We ran r2SCAN+U on SrCaCo(PO4)2 [P-1] and found that its bulk modulus is 84 GPa.

When monoclinic Cu3O4Rb2 [C2/m] is calculated with r2SCAN+U, the bulk modulus is 51 GPa.

We ran r2SCAN on cubic Ca3N2 (calcium nitride) [Ia-3] and found that its bulk modulus is 73 GPa.

In experiments on VO2 (monoclinic M1, P21/c), the bulk modulus is 194 GPa (single crystal, 300 K, single-crystal XRD equation of state). When orthorhombic VO2 (vanadium dioxide) [Pbca] is calculated with r2SCAN, the bulk modulus is 211 GPa.

When monoclinic AgO4V [C2/c] is calculated with r2SCAN+U, the bulk modulus is 13 GPa.

When hexagonal B2Co3Y [P6/mmm] (non-spin-polarized) is calculated with r2SCAN, the bulk modulus is 221 GPa.

When orthorhombic GaHg2KS4 [I222] is calculated with r2SCAN+rVV10, the bulk modulus is 29 GPa.

We ran PBEsol on orthorhombic MoSiTb [Pmmn] and found that its bulk modulus is 120 GPa.